| Compound | Space group | Case | Functional | Remark | Result | experiment |
|---|---|---|---|---|---|---|
| CaEuSi2O6 | Fm-3m, no. 225 | - | r²SCAN | - | enthalpy of formation -2.99 eV/atom | - |
| Rb2AgVSe4 | Fddd | - | GGA-PBE | - | enthalpy of formation -0.79 eV/atom | - |
| Mg2Ga | P-62c, no. 190 | - | r²SCAN | - | cell volume per atom 19.7 Å3/atom | volume = 20.15 Å³/atom (diffraction) |
| HfTi2Mo2 | R-3m | - | GGA-PBE | - | bulk modulus K 149 GPa | - |
| CoCr2O7 | R-3c, no. 167 | - | r2SCAN+U | the magnetic order is undecided | net magnetic moment μ 0.00 μB/atom | - |
| Mn7O6F2 | Cm | - | r2SCAN+U | - | cell volume per atom 11.8 Å3/atom | - |
| CuMn3Te3Br | P63/mmc | - | r²SCAN | - | cell volume per atom 24.6 Å3/atom | - |
| Cs2Cd3SnAs4 | Ibam, no. 72 | - | r2SCAN+rVV10 | - | mass density 5.71 g/cc; decomposition energy ΔEd (compound minus competing phases) -16 meV/atom; atomization energy per atom 2.58 eV/atom | - |
| GaCl3 | P2_1/c, no. 14 | no spin | r2SCAN+rVV10 | - | calculated minimum direct band gap 4.58 eV | - |
| Re2MnB2 | P4/mbm | - | GGA-PBE | - | cell volume per atom 10.2 Å3/atom | - |
| ScHf2O6 | P4_2/mnm, no. 136 | - | GGA-PBE | - | net magnetic moment μ 0.08 μB/atom | - |
| NaAg2PS4 | I-42m, no. 121 | - | HSE | - | net magnetic moment μ 0.00 μB/atom | - |
| CaLa2S4 | Pbam | - | r²SCAN | - | cell volume per atom 25.9 Å3/atom | - |
| NaGdTiGeO6 | P-1, no. 2 | - | r2SCAN+U | - | net magnetic moment μ 0.00 μB/atom | - |
| wurtzite ZnSe | - | - | r²SCAN | - | net magnetic moment μ 0.00 μB/atom | - |
| K3Bi3O8 | Pm | - | r2SCAN+D3 | - | enthalpy of formation -1.37 eV/atom | - |
| Tl2HgSnSe4 | I-42m, no. 121 | - | r²SCAN | - | enthalpy of formation -0.44 eV/atom | - |
| Ba3Pd2O7 | I4/mmm | - | r²SCAN | - | mass density 6.96 g/cc; atomization energy per atom 4.63 eV/atom; electronic density of states at the Fermi level N(EF) 0.56 per eV per atom | - |
| Ca6Fe17O32 | Cm | - | r2SCAN+U | - | cell volume per atom 12.2 Å3/atom | - |
| LiLuO2 | P3m1, no. 156 | - | PBE0 | - | calculated electronic band gap 6.57 eV | - |
| Li2Fe3Ni9SiP6 | P-6, no. 174 | - | r²SCAN | - | calculated electronic band gap 0.00 eV | - |
| TlTaS3 | Pna21 | - | r²SCAN | - | cell volume per atom 29.2 Å3/atom | TlTaS3 (Pnma): volume = 22.97 Å³/atom (diffraction) |
| LiMo3Te3 | P6_3/m, no. 176 | - | r²SCAN | - | enthalpy of formation -0.45 eV/atom | - |
| PdPtZn2Sb2 | P-4m2, no. 115 | - | r²SCAN | - | rigidity modulus 30 GPa; Young's modulus E 82 GPa | - |
| CuRhS4 | P2_1/c, no. 14 | - | r²SCAN | - | enthalpy of formation -0.39 eV/atom | - |
| CaB2O4 | C2/c, no. 15 | - | mBJ | - | calculated difference between the lowest direct gap and the fundamental band gap in mBJ 0.14 eV | - |
| AgPbAuO2 | C2/c, no. 15 | - | r2SCAN+rVV10 | - | rigidity modulus 16 GPa; Young's modulus E 45 GPa | - |
| Y5Co2C8Cl2 | Pm, no. 6 | - | GGA-PBE | - | cell volume per atom 16.4 Å3/atom | - |
| KScTe2 | R-3m, no. 166 | - | HSE | - | calculated electronic band gap 1.60 eV | - |
| Th4CN3 | Pm-3m, no. 221 | - | r²SCAN | - | rigidity modulus 91 GPa; Young's modulus E 234 GPa | - |
| ThRhIn | Pnma, no. 62 | - | r²SCAN | - | mass density 10.99 g/cc; decomposition energy ΔEd (compound minus competing phases) 11 meV/atom; atomization energy per atom 5.44 eV/atom; electronic density of states at the Fermi level N(EF) 0.53 per eV per atom | - |
| TlSe-type TlInTe2 | - | - | r2SCAN+rVV10 | - | cell volume per atom 32.8 Å3/atom | volume = 32.38 Å³/atom (diffraction) |